monoclinic CdN₆ (C2, No. 5), +2.4% uniaxial strain along [100] by r2SCAN+SOC -> strain energy per atom 0.710 meV per atom, σ (uniaxial, tension positive) 0.652 GPa
cubic MgPd₂Zn (Fm3̄m, No. 225) by PBEsol -> ρ 8.675 g/cc, average nearest-neighbor distance 2.659 Å, lattice parameter a 6.141 Å, mean distance between the palladium site and the 8 closest atoms 2.659 Å
tetragonal YTi₂Ga₄ (I4/mmm, No. 139) by vdW-DF3-opt2 -> V/N 17.4 Å³ per atom; vs experiment: volume 17.65 Å³/atom (diffraction)
SrCd2Sn2 (I4/mmm), on the lattice of SrCd2Ge2 by HSE06 -> theoretical band-gap energy 0.00 eV
CsRbTe2 (Pmc21) by LDA (remark: doubtful: it relaxed to a cell whose proportions differ from the given one's by over 8%) -> bulk modulus B0 20 GPa
rhombohedral Al₂B₃N₅ (R3m, No. 160) by PBEsol (remark: doubtful) -> c-axis κ_lat at room temperature 42.09 W/(m·K)
orthorhombic Sn₂AlNbO₆ (Pmm2, No. 25) by r2SCAN -> V/N 12.8 Å³ per atom
tetragonal TaVSi₂P₂ (P4mm, No. 99) by WC -> N(E) within ~0.2 eV of EF 0.275 states/eV per atom